{"formula": "MnFeGaS4", "sg": "I-4", "case": "transition: Curie", "xc": "r2SCAN linear response, Monte Carlo", "T_C from linear-response J_ij [K]": 562}
{"formula": "Mn3Fe3Si2P", "sg": "P-62m", "case": "transition: Curie", "xc": "PBE linear response, Monte Carlo", "T_C from linear-response J_ij [K]": 1009}
{"formula": "double perovskite Sr2CrOsO6", "sg": "R-3", "case": "transition: Curie", "xc": "r2SCAN linear response, Monte Carlo", "T_C from linear-response J_ij [K]": 546, "experiment": "Curie temperature 725 K (roughly, by SQUID magnetometry, on a polycrystal)"}
{"formula": "MnFeGaO4", "sg": "Imma", "case": "transition: Curie", "xc": "PBE+U linear response, Monte Carlo", "T_C from linear-response J_ij [K]": 519, "experiment": "MnFeGaO4 (spinel, Fd-3m): Curie temperature 223 K"}
{"formula": "RbNiFeF6", "sg": "F-43m", "case": "transition: Curie", "xc": "r2SCAN linear response, Monte Carlo", "T_C from linear-response J_ij [K]": 332}
{"formula": "Mn2Ni4InSn", "sg": "R-3m", "case": "transition: Curie", "xc": "PBE linear response, Monte Carlo", "T_C from linear-response J_ij [K]": 413}